## AuScTe2 in P21/c
r²SCAN+rVV10 results
energy above hull: 82 meV/atom
cohesive energy: 4.10 eV/atom
density: 7.27 g/cm³
formation energy with spin-orbit coupling: -0.838 eV/atom

## orthorhombic CeCo₂GeN in #63
r²SCAN results
states at the Fermi level: 0.62 per eV per atom

## orthorhombic CuLaS₃Sr in #63
HSE06 results
calculated band gap: 2.32 eV
expt.: CuLaS3Sr (alloy, Pnma): band gap 1.86 eV (diffuse reflectance)

## monoclinic CsSe₃SnTl in #12
r²SCAN+rVV10 results
mean Bader charge (Cs): 0.81 e
mean Bader charge (Tl): 0.56 e
mean Bader charge (Sn): 1.24 e
mean Bader charge (Se): -0.87 e